Calculated properties

Compound  Space group  Case  measured  Theory  Remark  Result
TiAu₂Zn  P4/mmm, #123  -  -  OFR2  -  density of states within about 0.2 eV of the Fermi level 0.800 states/eV per atom; mean Fermi velocity 4.714 10⁵ m/s
TiWPtCu  Pmmm  -  -  DFT-HSE06  -  calculated band gap 0.00 eV
W₄SeTe₇  Cm, #8  -  -  DFT (LDA)  -  calculated band gap 0.82 eV
PdRuF₆  R3̄, #148  +1% biaxial strain in the (0001) plane  -  DFT-r2SCAN  without LO-TO splitting  highest zone-center phonon 579 cm⁻¹
HfCoP  P6̄2m, #189  on the lattice of NbCoP  -  DFT-PBEsol  doubtful  resistivity from phonons at 300 K (in the basal plane) 89.94 μΩ cm; resistivity from phonons at 300 K (along c) 95.52 μΩ cm; electron-phonon coupling constant λ 0.299; electrons' mean free path at 300 K 3.086 nm
B₂NP  I4̄2d, #122  +2% uniaxial strain along [100]  -  DFT-HSE06  -  calculated smallest direct gap 3.156 eV
nickel trifluoride (NiF₃)  R3̄c, #167  on the lattice of PdF3  -  DFT (LDA)  -  density of states within about 0.2 eV of the Fermi level 0.688 states/eV per atom; largest spin moment on one atom 0.790 μB
GaAl₃N₄  P4̄3m, #215  -0.75% biaxial strain in the (001) plane  Al0.75Ga0.25N (alloy, wurtzite, P63mc): band gap 5.25 eV (film, 300 K, deep-UV photoluminescence)  DFT-r2SCAN  -  calculated smallest direct gap 3.966 eV
eta-AuSn₄  Ccce, #68  -  -  SevenNet-l3i5 (machine-learned potential)  -  lowest optical phonon at the zone centre (negative if imaginary) 22.24 cm⁻¹
SnZnSeTe  Pm, #6  -  -  DFT-PBEsol  -  volume 28.1 Å³ per atom
BaYSe₂F  P4/mmm, #123  -  -  r2SCAN+D3(BJ)  -  volume 26.8 Å³ per atom
YHfP₂  R3̄m, #166  -  -  DFT-r2SCAN  -  formation energy -1.65 eV per atom
PbCdSTe  P3m1, #156  -  -  PBEsol+D3(BJ)  -  volume 31.7 Å³ per atom
Ba2ScO4  I4/mmm  -  -  SevenNet-0 (machine-learned potential)  -  bulk modulus 86 GPa
Au₄O₃  I4₁/amd, #141  -  -  MACE-MPA-0 (machine-learned potential)  -  elastic constant C11 110.1 GPa; elastic constant C12 72.64 GPa; elastic constant C13 90.71 GPa; elastic constant C33 135.4 GPa; elastic constant C44 -6.49 GPa
SiSO  I2₁2₁2₁, #24  -  -  HSE06+BSE  -  binding energy of the lowest direct exciton 0.701 eV; refractive index at 589 nm with excitons 2.045